Within r2SCAN+D4, orthorhombic zinc silicon nitride is found to have a calculated largest gap near EF of 3.945 eV and a calculated electronic gap between occupied and empty levels of 3.945 eV. Within DFT-HSE06, Ta incorporated on the Y sublattice in beta-YPS (1 in 6) is found to have a calculated largest gap near EF of 4.485 eV, a calculated electronic gap between occupied and empty levels of 1.791 eV, a total magnetization of the cell of 2 μB and a highest spin moment of any atom of 1.052 μB. Sc₄C₃ (I4̄3d, cubic) was studied in DFT (LDA), where its calculated largest gap near EF equals 0.256 eV and its calculated electronic gap between occupied and empty levels equals 0.256 eV. Si substituting for Al (site 5 of 7) in Al7As6Sb (Cm) (1 in 21) was studied in r2SCAN+D3(BJ)-ATM, where its calculated largest gap near EF equals 1.262 eV and its calculated electronic gap between occupied and empty levels equals 0.000 eV. C incorporated on the N sublattice (site 1 of 8) in ordered Sc₀.₅In₀.₂₅Al₀.₂₅N (Pmm2, orthorhombic) (6.25% C) was studied in DFT-PBEsol (remark: doubtful: the moment doesn't fit the electron count, so bands are partly filled on this k-mesh), where its calculated largest gap near EF equals 0.568 eV and its calculated electronic gap between occupied and empty levels equals 0.000 eV. Within DFT-HSE06, P substituting for N (site 4 of 6) in ScGa2Al3N6 (P3m1) (1 in 18) is found to have a calculated largest gap near EF of 3.571 eV and a calculated electronic gap between occupied and empty levels of 3.571 eV. Rh incorporated on the Pt sublattice in HfZr₂Pt₄Sb₄ (Fmm2, orthorhombic) (1 in 12) was studied in DFT-PBEsol, where its calculated largest gap near EF equals 0.821 eV and its calculated electronic gap between occupied and empty levels equals 0.000 eV. Ca4PdN2 (Cmcm) was studied in mBEEF, where its calculated largest gap near EF equals 0.850 eV and its calculated electronic gap between occupied and empty levels equals 0.850 eV. Fe incorporated on the Mn sublattice in Mg₃MnO₄ (Cmmm, orthorhombic) (1 in 8) was studied in DD-RSH-CAM, where its calculated largest gap near EF equals 5.326 eV, its calculated electronic gap between occupied and empty levels equals 5.326 eV, its total magnetization of the cell equals 1 μB and its highest spin moment of any atom equals 4.510 μB. Ga8PAs7 (Fmm2) was studied in DFT-PBEsol, where its calculated largest gap near EF equals 0.581 eV and its calculated electronic gap between occupied and empty levels equals 0.581 eV. NaBaHfNbO₆ (F4̄3m, cubic) was studied in DFT-r2SCAN, where its calculated largest gap near EF equals 2.930 eV and its calculated electronic gap between occupied and empty levels equals 2.930 eV. Experimentally, Mg2Ge (Fm-3m) has a band gap of 0.57 eV (optical indirect gap). Within SCAN, cubic dimagnesium germanide is found to have a calculated largest gap near EF of 0.372 eV and a calculated electronic gap between occupied and empty levels of 0.372 eV. Within DFT-HSE06, Mg incorporated on the Ag sublattice in AgBi₂O₃F (P2₁/m, monoclinic) (1 in 4) is found to have a calculated largest gap near EF of 2.328 eV and a calculated electronic gap between occupied and empty levels of 0.000 eV. Within DFT-HSE06, ScAgTiS₄ (Imma, orthorhombic) is found to have a calculated largest gap near EF of 0.692 eV and a calculated electronic gap between occupied and empty levels of 0.692 eV. K incorporated on the Cs sublattice in Cs₂CdPb (Cmcm, orthorhombic) (12.5% K) was studied in DD-RSH-CAM (remark: doubtful: differences from other cells or methods may come from unequal k-meshes, smearings or other settings), where its calculated largest gap near EF equals 0.610 eV and its calculated electronic gap between occupied and empty levels equals 0.610 eV. Within DFT-HSE06, MgAg2GeSe4 (I-4) is found to have a calculated largest gap near EF of 1.593 eV and a calculated electronic gap between occupied and empty levels of 1.593 eV. Measurements on Ta2O5 (phase not stated) find a band gap of 4.0 eV (n-type). Si substituting for O (site 1 of 3) in Ta2O5 (Pmmn) (2.5% Si) was studied in DFT-PBEsol, where its calculated largest gap near EF equals 1.380 eV and its calculated electronic gap between occupied and empty levels equals 0.277 eV. Within DFT-PBEsol, GaAl₄B₃N₈ (Cm, monoclinic) is found to have a calculated largest gap near EF of 4.060 eV and a calculated electronic gap between occupied and empty levels of 4.060 eV. Within DFT-HSE06, Rb substituting for Cs (9-fold site) in Cs3HSe2O8 (C2/m) (1 in 6) (remark: doubtful: the cells may differ in a second way, such as a distortion that only some of them made, so their differences needn't come from the stated change) is found to have a calculated largest gap near EF of 5.635 eV and a calculated electronic gap between occupied and empty levels of 5.635 eV. Within PBEsol+D3(BJ), Br substituting for I in Rb2MgCl2I2 (I4/mmm) (1 in 10) is found to have a calculated largest gap near EF of 3.474 eV and a calculated electronic gap between occupied and empty levels of 3.474 eV. O incorporated on the P sublattice (site 5 of 5) in ordered Ga₀.₄Al₀.₆P (Cm, monoclinic) (1 in 15) was studied in LAK, where its calculated largest gap near EF equals 0.647 eV and its calculated electronic gap between occupied and empty levels equals 0.490 eV. Within MS0, YAlCO (R-3m) is found to have a calculated largest gap near EF of 0.927 eV and a calculated electronic gap between occupied and empty levels of 0.927 eV. Br substituting for Te in WMo3Se6Te2 (Pmm2) (1 in 4) was studied in r2SCAN+D3(BJ), where its calculated largest gap near EF equals 0.761 eV and its calculated electronic gap between occupied and empty levels equals 0.000 eV. Within DFT-PBEsol, Si substituting for N (next to 1 Mg and 3 Sc) in MgSc6SnN8 (P-42m) (1 in 16) (remark: doubtful) is found to have a calculated largest gap near EF of 0.399 eV. Hg incorporated on the Zn sublattice (site 1 of 2) in ordered Cd₀.₂Zn₀.₈O (I4̄m2, tetragonal) (1 in 20) was studied in r2SCAN+rVV10, where its calculated largest gap near EF equals 0.516 eV and its calculated electronic gap between occupied and empty levels equals 0.516 eV. Mn incorporated on the Si sublattice in HP3-silicon(IV) sulfide (1 in 8) was studied in DFT-HSE06 (remark: doubtful), where its calculated largest gap near EF equals 1.587 eV. As measured, Ge0.2Si0.8 (alloy, amorphous) has an optical gap of 1.62 eV (film, hydrogenated (a-Si1-xGex:H), glow discharge). Sb incorporated on the Ge sublattice in ordered Ge₀.₂Si₀.₈ (I4₁/a, tetragonal) (1 in 8) was studied in DFT-HSE06 (remark: doubtful: the k-mesh, or the interpolation on it, may be too coarse), where its calculated largest gap near EF equals 1.074 eV. Within DFT-HSE06, a neutral Sn vacancy in Rb₂CdSn (Cmcm, orthorhombic) (32-atom cell) (remark: doubtful) is found to have a calculated largest gap near EF of 0.300 eV and a total magnetization of the cell of 0.000 μB. Within DFT-HSE06, a neutral F vacancy (site 3 of 3) in cryolite (sodium aluminum hexafluoride) (40-atom cell) is found to have a calculated largest gap near EF of 6.388 eV, a calculated electronic gap between occupied and empty levels of 1.868 eV, a total magnetization of the cell of 1 μB and a highest spin moment of any atom of 0.055 μB. Cl incorporated on the S sublattice in ordered MgS₀.₂₅Te₀.₇₅ (Pmm2, orthorhombic) (1 in 4) was studied in DFT-HSE06, where its calculated largest gap near EF equals 2.418 eV and its calculated electronic gap between occupied and empty levels equals 0.000 eV. Within DFT-HSE06, a neutral Sb vacancy (site 1 of 2) in ordered AlP₀.₁₂₅As₀.₆₂₅Sb₀.₂₅ (Cm, monoclinic) (48-atom cell) is found to have a calculated largest gap near EF of 0.207 eV, a calculated electronic gap between occupied and empty levels of 0.207 eV, a total magnetization of the cell of 1 μB and a highest spin moment of any atom of 0.135 μB. In the lab, Ca2SnO4 (Pbam) shows a band gap of 5.05 eV. Within DFT (LDA), Ca2SnO4 (Pbam) is found to have a calculated largest gap near EF of 2.820 eV and a calculated electronic gap between occupied and empty levels of 2.820 eV.